Computed values

compound, symmetry, system, theory, result, lab value
tellurium, Pm-3m, starting from the C2/m structure, rVV10, volume per atom 34 Å3/atom, Te (P3221): volume 33.77 Å³/atom (diffraction)
Rb2PdC2, P-3m1, on the lattice of K2PdC2, LDA, average nearest-neighbour interatomic distance 2.059 angstrom; average distance from the Rb site to its 12 nearest neighbors 3.285 angstrom, -